We ran r²SCAN on CaPt₅ (space group P6/mmm, No. 191) and found that its V/N is 18.1 A^3/atom. We ran GGA-PBEsol on CaCuSe₂ (space group P4/mmm, No. 123) and found that its minimum optical phonon frequency ω_min at the Γ point (imaginary modes negative) is -51.45 cm⁻¹. We ran EAM (force field) on NiPd (space group I4₁/amd, No. 141) (remark: without LO-TO splitting) and found that its top zone-centre optical mode is 243 cm⁻¹. When rocksalt ZrN is calculated with GGA-PBEsol, the lattice constant a is 4.555 Å, the D_calc is 7.397 g cm⁻³, the average nearest-neighbor distance ⟨d_NN⟩ is 2.277 Å and the mean separation ⟨d⟩ between nitrogen and its 6 closest neighbors is 2.277 Å. As measured, it has a = 4.61 Å (rock salt) and a density of 7.09 g/cm³ (fcc). When Zr3Al (space group Pm-3m) (at 4 GPa) is calculated with PET-MAD-S 1.6 (machine-learned potential), the V/N is 20.3 A^3/atom. In the lab, Zr3Al (Pm-3m) at ambient pressure shows a volume of 21.18 Å³/atom (diffraction). We ran LDA on MgLi₂O₂ (space group P-3m1, No. 164) and found that its V/N is 8.2 A^3/atom. We ran GGA-PBEsol on LiZnN (space group F-43m, No. 216) (at a pressure of 5 GPa) and found that its lattice constant a is 4.794 Å, its D_calc is 5.205 g cm⁻³, its average nearest-neighbor distance ⟨d_NN⟩ is 2.076 Å, its smallest first-neighbour distance of lithium is 2.076 Å, its longest Li bond length in the first coordination shell is 2.076 Å and its dilatation ΔV/V is -3.231 %. In the lab, LiZnN (antifluorite type, F-43m) at ambient pressure shows a density of 4.61 g/cm³. In the lab, LiZnN (fluorite type, F-43m) at ambient pressure shows a = 4.877 Å. When TlYS₂ (space group R-3m, No. 166) is calculated with MACE-MPA-0 (machine-learned potential), the V/N is 26.6 A^3/atom.